First-principles data

witherite (barium carbonate) (space group Pnma) (at 300 K) was studied in DFT-r2SCAN, where its lattice thermal conductivity (a) equals 2.7 W/(m K), its lattice thermal conductivity (b) equals 3.0 W/(m K) and its lattice thermal conductivity (c) equals 2.9 W/(m K). When BaCO3 (Pnma) is measured, the thermal conductivity is 2.3 W/(m K) (polycrystal, 99% dense, 308 K, steady state). Within DFT-r2SCAN, monoclinic O5SbV (space group C2/c) (at 600 K) is found to have a lattice thermal conductivity (a) of 2.3 W/(m K), a lattice thermal conductivity (b) of 1.8 W/(m K) and a lattice thermal conductivity (c) of 2.8 W/(m K). Within DFT-r2SCAN, orthorhombic CClLa2N3 (space group Cmmm) (at 600 K) is found to have a lattice thermal conductivity of 2.2 W/(m K), an isotopically pure lattice thermal conductivity of 2.2 W/(m K), a lattice thermal conductivity in 100 nm grains of 1.9 W/(m K), a lattice thermal diffusivity of 1.1 mm²/s and a heat capacity weighted anharmonic linewidth percent of frequency of 7.4. orthorhombic AgO6P2 (space group Cmcm) (at 300 K) was studied in DFT-r2SCAN, where its lattice thermal conductivity (a) equals 3.4 W/(m K), its lattice thermal conductivity (b) equals 4.1 W/(m K) and its lattice thermal conductivity (c) equals 9.3 W/(m K). eveite (AsHMn2O5) (at 300 K) was studied in r2SCAN+U, where its lattice thermal conductivity (c) equals 2.4 W/(m K). orthorhombic anhydrous cadmium sulfate (space group Cmcm) (at 300 K) was studied in DFT-r2SCAN, where its lattice thermal conductivity equals 2.6 W/(m K), its isotopically pure lattice thermal conductivity equals 2.7 W/(m K), its lattice thermal conductivity in 100 nm grains equals 2.2 W/(m K), its lattice thermal diffusivity equals 1.2 mm²/s and its heat capacity weighted anharmonic linewidth percent of frequency equals 3.8. Within DFT-r2SCAN, monoclinic B2HO9P2Rb (space group P21/c) (at 300 K) is found to have a lattice thermal conductivity (a) of 1.8 W/(m K). monoclinic sulfur(VI) oxide (space group P21/c) (at 300 K) was studied in r2SCAN+rVV10, where its lattice thermal conductivity (b) equals 6.4 W/(m K). monoclinic GeO6Si2 (space group C2/c) (at 600 K) was studied in DFT-r2SCAN, where its lattice thermal conductivity (a) equals 3.9 W/(m K), its lattice thermal conductivity (b) equals 2.4 W/(m K) and its lattice thermal conductivity (c) equals 3.6 W/(m K). rhombohedral CrCuF6 (space group R-3) (at 600 K) was studied in r2SCAN+U, where its lattice thermal conductivity equals 6.3 W/(m K), its isotopically pure lattice thermal conductivity equals 6.4 W/(m K), its lattice thermal conductivity in 100 nm grains equals 5.4 W/(m K), its lattice thermal diffusivity equals 1.8 mm²/s, its isochoric heat capacity equals 3.54 MJ/(m³ K) and its heat capacity weighted anharmonic linewidth percent of frequency equals 4.3. Within r2SCAN+U, monoclinic Mo3O14P2Sr (space group P21/m) (at 300 K) is found to have a lattice thermal conductivity (b) of 2.7 W/(m K) and a lattice thermal conductivity (c) of 2.1 W/(m K). Within DFT-r2SCAN, CaLaO(BO3) (space group Pnma) (at 300 K) is found to have a lattice thermal conductivity of 1.9 W/(m K), an isotopically pure lattice thermal conductivity of 1.9 W/(m K), a lattice thermal conductivity in 100 nm grains of 1.5 W/(m K) and a lattice thermal diffusivity of 0.90 mm²/s.